Rb6OTe2 in P-3m1
functional: PBEsol
calculated E$_{gap}$: 1.47 eV

KSr$_{2}$O$_{6}$I in R$\bar{3}$, +0.75% biaxial strain in the (11-20) plane
functional: HSE06
calculated E$_{gap}$: 4.63 eV

PdSi in Pm-3m
functional: LAK
calculated E$_{gap}$: 0.00 eV
expt.: PdSi (B31, Pnma): band gap 0 eV (a metal, no gap)

Ga$_{3}$Al$_{2}$As$_{5}$ in Imm2
functional: GW (G0W0 from r2SCAN)
calculated E$_{gap}$: 1.95 eV
expt.: Al0.40Ga0.60As (alloy, F-43m): band gap 1.92 eV (film, 296 K, band-edge photoluminescence peak energy, composition by AES)

CdZn$_{6}$S$_{7}$ in R3m, +1.8% shear strain between [11-20] and [0001]
functional: r2SCAN
calculated E$_{gap}$: 2.13 eV

CdSe in R3m
functional: PBEsol
calculated E$_{gap}$: 0.52 eV
expt.: CdSe (phase not stated): band gap 1.7 eV (n-type electrode)

Ba$_{3}$PtAu$_{2}$As$_{3}$ in R32
functional: PBEsol
calculated E$_{gap}$: 0.00 eV

V$_{4}$Cr in R$\bar{3}$m, +1.5% shear strain between [11-20] and [0001]
functional: mTASK
calculated E$_{gap}$: 0.00 eV

Pd4Mg3In5 in P-43m
functional: HISS
calculated E$_{gap}$: 0.00 eV

alpha-CuGaO$_{2}$
functional: HSE06
calculated E$_{gap}$: 2.44 eV
expt.: band gap 2.55 eV (powder, optical absorption)

YScAl2N4 in P2/m, +1.2% biaxial strain in the (001) plane
functional: evGW0@r2SCAN
calculated E$_{gap}$: 1.73 eV

SiGe in R$\bar{3}$m, +3% biaxial strain in the (11-20) plane, other dimensions held
functional: PBEsol
remark: doubtful: the gap is so narrow that the bands may be crossed or inverted
calculated E$_{gap}$: 0.12 eV
expt.: Si0.5Ge0.5 (alloy, amorphous): optical gap 1.45 eV (film, hydrogenated a-Si,Ge:H, about 50 at.% Ge, glow discharge, Tauc plot)

orthorhombic ordered In₀.₂₅Ga₀.₂₅Al₀.₅P in Amm2, +1% (001) biaxial strain, out-of-plane dimension fixed
functional: HSE06
calculated E$_{gap}$: 2.17 eV

NbNiPt in C2/c
functional: PBEsol+DMFT
calculated E$_{gap}$: 0.00 eV

CaSrNF in R3m
functional: HSE06
calculated E$_{gap}$: 2.64 eV

Hf2V3Pt in R-3m, +0.75% uniaxial strain along [0001]
functional: HSE06
calculated E$_{gap}$: 0.00 eV

NbZr$_{3}$Ga$_{2}$ in Fmm2
functional: SCAN
calculated E$_{gap}$: 0.00 eV

SnGe in P3m1, at 1.5 GPa
functional: LDA
calculated E$_{gap}$: 0.00 eV

Ba$_{5}$Sb$_{2}$OTe in P4/mmm, on the lattice of Ba5Sb2OSe
functional: DD-RSH-CAM
calculated E$_{gap}$: 1.19 eV

Li$_{7}$O$_{2}$Cl$_{3}$ in I4/mmm, on the lattice of Li7O2Br3
functional: PBEsol
calculated E$_{gap}$: 4.40 eV

Rh3Pd3Zn3InGa2 in Cmm2
functional: HSEsol
calculated E$_{gap}$: 0.00 eV

SrAlGaB$_{2}$O$_{7}$ in R3
functional: WC
calculated E$_{gap}$: 4.45 eV

TaHf$_{4}$VC$_{3}$ in P3m1, on the lattice of TaNb4VC3
functional: PBEsol
calculated E$_{gap}$: 0.00 eV

L10 MnRh
functional: r2SCAN+SOC
calculated E$_{gap}$: 0.00 eV